We ran r2SCAN on Ba2SH2 (space group P-3m1) (pressure: 6 GPa) and found that its atomic volume is 22.7 Å³/atom. We ran MACE-MPA-0 (machine-learned potential) on Rb3Na2I5 (space group Immm) and found that its atomic volume is 43.4 Å³/atom. When Ba2SrCu6Al3 (space group C2/m) is calculated with r²SCAN+D3(BJ)-ATM, the atomic volume is 22.0 Å³/atom. When TiPdGe (space group P-6m2) is calculated with TPSS, the atomic volume is 15.3 Å³/atom. As measured, TiPdGe (P-62m) has a volume of 15.52 Å³/atom (293 K, diffraction). When PtSiS (space group Pca21) is calculated with PET-MAD-S 1.6 (machine-learned potential), the atomic volume is 16.4 Å³/atom. We ran r2SCAN on Zn3CdSe4 (space group Amm2) and found that its atomic volume is 25.4 Å³/atom. When TaSi5C6 (space group P3m1) is calculated with r2SCAN, the atomic volume is 11.0 Å³/atom. We ran SG4 on Ti6NbV2Zn3 (space group Cmmm) and found that its atomic volume is 15.3 Å³/atom. We ran r²SCAN+D3(BJ)+SOC on Cs2Sr2AsBi (space group P4mm) and found that its atomic volume is 44.8 Å³/atom. When In3AlP2 (space group Ibam) is calculated with HSE06, the atomic volume is 23.6 Å³/atom. When L12 LaPb3 is calculated with PBEsol, the atomic volume is 29.1 Å³/atom. In the lab, LaPb3 (Pm-3m) shows a volume of 29.52 Å³/atom (diffraction). We ran PET-OMat-S (machine-learned potential) on delafossite PtCoO2 (biaxial ε_∥ = -1.5%, (10-10) plane) and found that its atomic volume is 10.3 Å³/atom. We ran EAM (force field) on hcp ruthenium (uniaxial [0001] strain of -1.5%) and found that its atomic volume is 13.5 Å³/atom. Experimentally, unstrained Ru (P63/mmc) has a volume of 13.57 Å³/atom (diffraction). When A15 trichromium silicide is calculated with optB86b-vdW, the atomic volume is 11.3 Å³/atom. As measured, it has a volume of 11.81 Å³/atom (diffraction). When K2AgSb (space group Cmcm) is calculated with LDA, the atomic volume is 31.2 Å³/atom. When K2AgSb (C2221) is measured, the volume is 33.97 Å³/atom (diffraction). We ran PET-OMat-S (machine-learned potential) on Sr2Ag3In (space group Cm) and found that its atomic volume is 27.4 Å³/atom. When InGa2As2P (space group Cm) is calculated with PET-OMAD-S (machine-learned potential), the atomic volume is 23.6 Å³/atom. We ran revPBE0 on MnNiF6 (space group R-3) and found that its atomic volume is 12.7 Å³/atom. We ran PBEsol on Pb9Te2Se (space group C2/m) (remark: doubtful: it relaxed to a cell whose proportions differ from the given one's by over 8%) and found that its atomic volume is 31.3 Å³/atom. When In2Al2P3Sb (space group Cm) is calculated with r2SCAN, the atomic volume is 25.0 Å³/atom. We ran PBEsol on BaPt2Zn2 (space group I4/mmm) (pressure: 3 GPa) and found that its atomic volume is 19.7 Å³/atom. When TiAu5 (space group Cmmm) (pressure: 10 GPa) is calculated with EAM (force field), the atomic volume is 16.3 Å³/atom. We ran Stillinger-Weber (force field) on Cd2Hg2SeTe3 (space group P3m1) and found that its atomic volume is 32.3 Å³/atom. When TiIrGa5 (space group P4/mmm) is calculated with LDA, the atomic volume is 15.6 Å³/atom.